First-principles data

DFT (r2SCAN) gives V3Mn3RuGa intermetallic (R-3m, rhombohedral) a magnetic moment of 0.4 μB per atom. derived from DFT (r2SCAN) predicts that Li6ZnV3O3H6F23 (R3, rhombohedral) (start: r²SCAN) has a r²SCAN bandgap before the G₀W₀ correction of 3.92 eV. PBEsol+DMFT at 600 K with U = 10 eV predicts that O1-CoO2 (P-3m1, trigonal) (u: 10.0, double counting: following, kelvin: 600) has a DMFT magnetic-ion character of the band-edge states (lesser of the two edge values, 0 if there is no gap or a broad band defines it) of 0.00 %. rev-vdW-DF2 predicts that GeTeSe (P21/m, monoclinic) has a calculated bandgap of 0.0 eV. DFT (r2SCAN) predicts that Nb15Al3Sn2 intermetallic (P42/m, tetragonal) has an enthalpy of formation of -0.2 eV per atom. DFT (r2SCAN) gives the cadmium niobium oxide Cd2Nb2O7 (Fd-3m, cubic) an atomic volume of 13 Å³/atom. Measurements on it find a volume of 12.67 Å³/atom (diffraction). DFT (r2SCAN) predicts that LaFe4Si2 (I4/mcm) has an atomic volume of 15 Å³/atom. DFT (r2SCAN) gives Sr5PtC2S2 (Cm, monoclinic) an atomic volume of 28 Å³/atom. DFT (r2SCAN) predicts that the barium titanium selenide BaTi2Se5 (P21/m, monoclinic) has a crystallographic density D_x of 5.09 g/cc, an E_hull (compound itself excluded from the hull) of 27 meV/atom, an energy of cohesion of 4.57 eV per atom and a DOS at the Fermi level of 0.28 per eV per atom. DFT (r2SCAN) predicts that KBaNbMoO6 (P-43m, cubic) (remark: the magnetic order is undecided) has a magnetic moment of 0.0 μB per atom. diffusion Monte Carlo on cohesion (with LDA's fixed nodes) gives CaMg2Be6Al3N9 (P63) an E_coh (DMC) of 5.07 eV per atom. r2SCAN+rVV10 gives the copper aluminum phosphide Cu3AlP2 (R-3m, rhombohedral) a crystallographic density D_x of 5.35 g/cc, an E_hull (compound itself excluded from the hull) of 247 meV/atom, an energy of cohesion of 3.93 eV per atom and a DOS at the Fermi level of 0.36 per eV per atom. DFT (r2SCAN) gives CuGaAlPN4 (I-4, tetragonal) a magnetic moment of 0.0 μB per atom. r2SCAN+rVV10 predicts that the strontium chromium telluride SrCr2Te4 (Imma, orthorhombic) has an atomic volume of 30 Å³/atom. GW (G0W0@HSE06) gives K4Pt5I6Cl12 (P-1, triclinic) (start: HSE06) a calculated bandgap of 3.0 eV. DFT (r2SCAN) predicts that the barium iron tungsten nitride Ba3FeWN5 (C2/m, monoclinic) has a calculated E_g (direct) of 1.33 eV. DFT (r2SCAN) gives the copper ruthenium oxide CuRuO3 (Imm2, orthorhombic) an atomic volume of 10 Å³/atom. hybrid DFT (HSE06) gives the lanthanum technetium oxide La2Tc3O9 (Pmma, orthorhombic) a calculated bandgap of 2.5 eV. r2SCAN+U predicts that Cr4BO8 (Pnma, orthorhombic) has a compression modulus of 221 GPa. DFT (r2SCAN) predicts that NbV2S (Cmcm) has a modulus of rigidity (G) of 100 GPa and an E of 258 GPa. DFT (r2SCAN) gives Co2NiCuBe3 intermetallic (I4mm, tetragonal) a maximum local moment m_max of 1.69 μB, a μ_0M of 0.59 T, a magnitude of the spin polarization at the Fermi level of 17 % and an energy of the lowest non-ferromagnetic order relative to the ferromagnetic state of 10 meV per magnetic atom. DFT (r2SCAN) predicts that kesterite-type Cu2ZnGeS4 has an enthalpy of formation of -0.6 eV per atom. DFT (r2SCAN) predicts that Li2RuNbO6 (R-3) has a crystallographic density D_x of 4.67 g/cc, an E_hull (compound itself excluded from the hull) of 29 meV/atom and an energy of cohesion of 5.40 eV per atom. r2SCAN+U predicts that the copper cobalt oxide Cu2Co2O3 (Amm2, orthorhombic) has a crystallographic density D_x of 5.61 g/cc and an E_hull (compound itself excluded from the hull) of 147 meV/atom.